First-principles data

When 2H-WSe2 in P63/mmc is calculated with OFR2, the calculated band gap is 1.05 eV. In the lab, it shows a band gap of 1.2 eV (layer-type).
We ran HISS on a sheet of GeI2 in R-3m (1 layer) and found that its calculated band gap is 3.08 eV. In experiments on bulk GeI2 (P-3m1), the band gap is 2.59 eV (optical measurement).
We ran HISS+SOC on BiSn3In(010) in P2_1/m, no. 11 (t_film = 8.0 Å) and found that its calculated band gap is 0.00 eV.
We ran PBEsol+DMFT on ZnCoMn2(110) in P4mm, no. 99 (t_film = 4.0 Å) and found that its calculated band gap is 0.00 eV.
When orthorhombic MnErO3 is calculated with TASK, the calculated band gap is 0.00 eV. Experiment gives MnErO3 (hexagonal, P63cm) a band gap of 1.6 eV (approximate value).
When ordered PbSe0.8Te0.2 in Immm, no. 71 is calculated with DFT-HSE06, the calculated band gap is 0.77 eV.
We ran r2SCAN+D3(BJ) on MoV2Nb8(100) in C2/m, no. 12 (t_film = 15.1 Å) and found that its calculated band gap is 0.00 eV.
When ordered Ga0.5Al0.5N(100) in Pca2_1, no. 29 (t_film = 13.6 Å) is calculated with WC, the calculated band gap is 2.25 eV.